DFT results

With rev-vdW-DF2, we obtain for a lanthanum substitutional on yttrium (La_Y) in cubic yttrium dialuminide (space group #227) (1 out of 8) (remark: doubtful) a density of states within about 0.4 eV of the Fermi level of 0.507 states/eV per atom. With DFT-r2SCAN, we obtain for a bismuth substitutional on arsenic (Bi_As) in Nb2CAs MAX phase (1 out of 8) a density of states within about 0.4 eV of the Fermi level of 0.354 states/eV per atom. With DFT-PBEsol, we obtain for tetragonal Hf2Si2PI (space group #99) a density of states within about 0.4 eV of the Fermi level of 0.257 states/eV per atom. Calculations on Ti2AlC MAX phase (space group #194) with SCAN yield a density of states within about 0.4 eV of the Fermi level of 0.363 states/eV per atom. Calculations on neutral hydrogen at an interstitial site (H_i) in cubic PtHg4 intermetallic (space group #229) (cell size N_atoms = 25) with TPSS yield a density of states within about 0.4 eV of the Fermi level of 0.209 states/eV per atom. Calculations on monoclinic RuNi2Al3 intermetallic (space group #10) with DFT-PBEsol yield a density of states within about 0.4 eV of the Fermi level of 0.407 states/eV per atom. Calculations on hexagonal chromium(II) selenide (space group #194) with DFT-PBEsol (remark: not the ground state) yield a density of states within about 0.4 eV of the Fermi level of 0.709 states/eV per atom, a spin polarisation near the Fermi level of 31.70 % and a largest spin moment on one atom of 3.081 μB. Measurements on CrSe (P63/mmc) find an ordered moment of 2.9 μB (powder, for Cr, in the basal plane, neutron diffraction). With DFT-r2SCAN, we obtain for a germanium substitutional on aluminum (Ge_Al) in G-phase MnAl12 (1 out of 24) a density of states within about 0.4 eV of the Fermi level of 0.280 states/eV per atom. With DFT (LDA), we obtain for a tantalum substitutional on vanadium (Ta_V) in rocksalt vanadium monocarbide (space group #225) (1 out of 16) a density of states within about 0.4 eV of the Fermi level of 0.552 states/eV per atom. With DFT-r2SCAN, we obtain for rhombohedral antimony a density of states within about 0.4 eV of the Fermi level of 0.204 states/eV per atom. With DFT-PBEsol, we obtain for Zn substituting for Al (site 1 of 5) in WMoAl10 (space group P312) (10% Zn) (remark: doubtful) a density of states within about 0.4 eV of the Fermi level of 0.318 states/eV per atom. Calculations on W substituting for Mo in Mo (space group Im-3m) (6.25% W) with DFT-r2SCAN yield a density of states within about 0.4 eV of the Fermi level of 0.614 states/eV per atom. With DFT-PBEsol, we obtain for a zinc substitutional on platinum (Zn_Pt) in orthorhombic platinum palladium silicide (PtPdSi2) (space group #31) (doped with 12.5% zinc) a density of states within about 0.4 eV of the Fermi level of 0.280 states/eV per atom. Calculations on osbornite (titanium mononitride) with DFT-PBE yield a density of states within about 0.4 eV of the Fermi level of 0.418 states/eV per atom. With vdW-DF-C09, we obtain for fcc cadmium metal (remark: doubtful) a density of states within about 0.4 eV of the Fermi level of 0.366 states/eV per atom. With DFT-PBEsol, we obtain for B substituting for C in Ta3C2Si (space group P63/mmc) (25% B) a density of states within about 0.4 eV of the Fermi level of 0.398 states/eV per atom.